Simulation summary

## LiK2BiBr6 in R-3, No. 148, lattice parameters set to LiK2BiCl6 values
DFT-PBEsol results
remark: without LO-TO splitting
maximum zone-center phonon frequency (no LO-TO splitting): 317 cm⁻¹

## ordered Hg0.5Mg0.5Se in Pmc2_1, No. 26
DFT-HSE06 results
remark: without LO-TO splitting
maximum zone-center phonon frequency (no LO-TO splitting): 280 cm⁻¹

## CdAgPt2In2 in P-4m2, No. 115
DFT-HSE06 results
remark: without LO-TO splitting
maximum zone-center phonon frequency (no LO-TO splitting): 160 cm⁻¹

## Be2C3 in Pnnm, No. 58, under uniaxial strain of +3.6% in the [010] direction
DFT-r2SCAN results
remark: without LO-TO splitting
maximum zone-center phonon frequency (no LO-TO splitting): 1859 cm⁻¹

## ZrTiNb2Si2 in P4mm
DFT-PBEsol results
remark: without LO-TO splitting
maximum zone-center phonon frequency (no LO-TO splitting): 389 cm⁻¹

## Ag2HgGeS2Se2 in Fmm2, No. 42
DFT-PBEsol results
remark: without LO-TO splitting
maximum zone-center phonon frequency (no LO-TO splitting): 337 cm⁻¹

## 1T-TaS2 in P-3m1, No. 164, biaxial ε∥ = +2.4%, (0001) plane
r²SCAN+D3(BJ) results
remark: without LO-TO splitting
maximum zone-center phonon frequency (no LO-TO splitting): 370 cm⁻¹
measured: unstrained TaS2 (2H, P63/mmc): highest zone-centre phonon 404 cm⁻¹ (single crystal, 300 K, Raman spectroscopy)

## TiCu3Zn4 in P4/mmm, No. 123
SevenNet-l3i5 (machine-learned potential) results
remark: doubtful: it relaxed to a cell whose proportions differ from the given one's by over 8%; without LO-TO splitting
maximum zone-center phonon frequency (no LO-TO splitting): 234 cm⁻¹

## orthorhombic BaF2 in Pnma, No. 62
PET-OMAD-S (machine-learned potential) results
remark: without LO-TO splitting
maximum zone-center phonon frequency (no LO-TO splitting): 327 cm⁻¹
measured: BaF2 (fluorite, Fm-3m): highest zone-centre phonon 240.9 cm⁻¹ (single crystal, 300 K, Raman spectroscopy)

## Ca2AuP in Fm-3m, No. 225
vdW-DF3-opt2 results
remark: without LO-TO splitting
maximum zone-center phonon frequency (no LO-TO splitting): 199 cm⁻¹

## ordered FrBa0.5Sr0.5F3 in Fm-3m, No. 225, biaxial ε∥ = -1%, (111) plane
DFT-r2SCAN results
remark: without LO-TO splitting
maximum zone-center phonon frequency (no LO-TO splitting): 435 cm⁻¹

## BeCd4Se2Te3 in Cm, No. 8
DFT-r2SCAN results
remark: without LO-TO splitting
maximum zone-center phonon frequency (no LO-TO splitting): 468 cm⁻¹

## CaAlBiO in P6_3mc, No. 186
DFT-PBEsol results
remark: without LO-TO splitting
maximum zone-center phonon frequency (no LO-TO splitting): 749 cm⁻¹

## LaNiSn in P63/mmc
DFT-HSE06 results
remark: without LO-TO splitting
maximum zone-center phonon frequency (no LO-TO splitting): 178 cm⁻¹

## Rb2InLuS4 in P2/m, No. 10, lattice parameters set to Rb2InScS4 values
DFT-r2SCAN results
remark: without LO-TO splitting
maximum zone-center phonon frequency (no LO-TO splitting): 301 cm⁻¹

## Ba2VO4 in I4/mmm, No. 139, +3% equibiaxial strain in (100), other strain components zero
MACE-MPA-0 (machine-learned potential) results
remark: without LO-TO splitting
maximum zone-center phonon frequency (no LO-TO splitting): 465 cm⁻¹